With DFT-r2SCAN, we obtain for Ba6N3H2Br in C2/m, no. 12 a volume per atom of 27 Å^3/atom. With DFT-HSE06, we obtain for H-LaBO3 in P2_1/m, no. 11 a volume per atom of 13 Å^3/atom. Experiment gives it a volume of 12.86 Å³/atom (diffraction). Calculations on Ca2Mg(BO3)2 in C2/m with DFT-r2SCAN yield a volume per atom of 10 Å^3/atom. Calculations on ThCo2H6 in P6/mmm, no. 191 with DFT-r2SCAN yield a volume per atom of 8 Å^3/atom. With DFT-r2SCAN, we obtain for ordered Zr0.25Ti0.75N in R-3m, no. 166 a volume per atom of 10 Å^3/atom. Calculations on BiTh2N2 in I4/mmm, no. 139 with DFT-r2SCAN yield a volume per atom of 23 Å^3/atom. As measured, it has a volume of 22.62 Å³/atom (diffraction). With DFT-r2SCAN, we obtain for Zr6Co16Si7 G phase a volume per atom of 13 Å^3/atom. Calculations on orthorhombic GdFeO3 with DFT-r2SCAN yield a volume per atom of 11 Å^3/atom. In the lab, it shows a volume of 11.50 Å³/atom (diffraction). With DFT-HSE06, we obtain for ZnFeCrO4 in Imma, no. 74 a volume per atom of 11 Å^3/atom. With r2SCAN+rVV10, we obtain for Ca3Y4O9 in R32, no. 155 a volume per atom of 15 Å^3/atom. Calculations on K2Mg3SiP4 in C222, no. 21 with DFT-r2SCAN yield a volume per atom of 24 Å^3/atom. Calculations on GeAs4Se8 in F-43m, no. 216 with r2SCAN+rVV10 yield a volume per atom of 25 Å^3/atom. With r2SCAN+U+rVV10, we obtain for MnFeSiO4 in Pnma a volume per atom of 11 Å^3/atom. With DFT-r2SCAN, we obtain for Ba4ZnSi3 in Amm2, no. 38 a volume per atom of 33 Å^3/atom. With DFT-r2SCAN, we obtain for GdB in R-3m a volume per atom of 18 Å^3/atom. With DFT-r2SCAN, we obtain for Fe3Zn5 in Cmmm, no. 65 a volume per atom of 13 Å^3/atom. With r2SCAN+U, we obtain for CrVW2O8 in C2/m, no. 12 a volume per atom of 11 Å^3/atom. Calculations on 2H-PbI2 with r2SCAN+rVV10 yield a volume per atom of 42 Å^3/atom. Experiment gives it a volume of 41.79 Å³/atom (diffraction). With HSE06+D3, we obtain for TiGeO3 in R-3, no. 148 a volume per atom of 13 Å^3/atom. Calculations on Fe3O4 in Imma with r2SCAN+U yield a volume per atom of 11 Å^3/atom. Measurements on Fe3O4 (Fd-3m) find a volume of 10.56 Å³/atom (diffraction). Calculations on Sc2In4O9 in P-3c1, no. 165 with DFT-r2SCAN yield a volume per atom of 12 Å^3/atom. Calculations on Tm2In3 in Fdd2, no. 43 with DFT-r2SCAN yield a volume per atom of 25 Å^3/atom. Calculations on C16 Zr2Ni with DFT-r2SCAN yield a volume per atom of 18 Å^3/atom. In experiments on it, the volume is 18.47 Å³/atom (diffraction). Calculations on MgCr2O4 in Fd-3m with DFT-r2SCAN yield a volume per atom of 10 Å^3/atom. Experimentally, it has a volume of 10.33 Å³/atom (diffraction). With DFT-r2SCAN, we obtain for HfTi5N6 in C2/m a volume per atom of 10 Å^3/atom. With r2SCAN+U, we obtain for GdY3V4O16 in C222, no. 21 a volume per atom of 13 Å^3/atom. Calculations on MnP3O9 in Cc, no. 9 with r2SCAN+U yield a volume per atom of 12 Å^3/atom. As measured, MnP3O9 (Pccn) has a volume of 12.66 Å³/atom (diffraction). With DFT-r2SCAN, we obtain for Pr2Co2SnC in Immm, no. 71 a volume per atom of 20 Å^3/atom. With r2SCAN+U, we obtain for RbMnF4 in P2_1/c, no. 14 a volume per atom of 15 Å^3/atom. In the lab, it shows a volume of 15.33 Å³/atom (293 K, diffraction). With DFT-r2SCAN, we obtain for Sc5Ge3 in P63/mcm a volume per atom of 20 Å^3/atom. With DFT-r2SCAN, we obtain for Fe4AlGe in P3m1, no. 156 a volume per atom of 12 Å^3/atom. With DFT-r2SCAN, we obtain for K2NiF4-type Sr2CoO4 a volume per atom of 13 Å^3/atom.